DFT results

[DFT-r2SCAN] SrAu11In in C2/m (remark: −1.18 eV on another face): COOH adsorption energy using the regularized-restored SCAN (r²SCAN) functional = -1.45 eV
[DFT-r2SCAN] In3CuP2Te2 in P-4m2, #115: high-frequency dielectric constant ε_∞ (r2SCAN) = 11.34
[DD-r2SCANH with spin-orbit coupling] β-Ge3N4 in P63/m, #176: calculated electronic band gap = 4.4 eV
[DFT-r2SCAN] (10-10)-oriented Pb3Sc5 surface in P63/mcm, #193: work function Φ = 4.6 eV
[B3LYP] stishovite (SiO2): cell volume per atom = 8 Å³ per atom [experimental value: volume = 7.75 Å³/atom (diffraction)]
[DFT-r2SCAN] Ag3AsSe3 in R3c, #161: density ρ = 6.29 g/cm3, energy relative to the most stable decomposition products = 18 meV atom⁻¹, E_coh per atom = 2.86 eV atom⁻¹
[r2SCAN, against HSE06's band edges] SnInCuSe4 in I-4, #82, interstitial Be atom (Be_i): donor transition level below the conduction band minimum = 0.34 eV, depth of the deepest CTL from the closest band edge = 0.34 eV
[DFT-r2SCAN] (121)-oriented Ir3Mg surface in Imm2, #44: surface energy σ = 2.3 J m⁻²
[DFT-r2SCAN] ThInO in P4/nmm, #129: cell volume per atom = 22 Å³ per atom
[HSE06+D3] AlBiSe3 in Ama2, #40, neutral Se vacancy (V_Se), Se-rich: ΔE_f = 2.8 eV
[DFT-r2SCAN] (100)-oriented Rh3ScB surface in Pm-3m, #221: r2SCAN E_ads(CH4, molecular) = -0.11 eV
[DFT-r2SCAN] (101)-oriented Ga2Ca3N4 surface in C2/c, #15: surface energy σ = 1.1 J m⁻²
[DFT-HSE06] Sr5PbNb36O96 in C2: calculated fundamental gap including spin–orbit effects = 3.37 eV
[DFT-r2SCAN] (01-1)-oriented Ti7MoC16O48 surface in P-1, #2: surface energy σ = 0.8 J m⁻²
[optB86b-vdW] 3R-NbS2: E_form = -1.1 eV atom⁻¹ [experimental value: NbS2 (phase not stated): formation enthalpy = -356 kJ/mol (298.15 K)]
[DFT-r2SCAN] Sr2MgN2 in I4/mmm: bulk modulus K = 66 GPa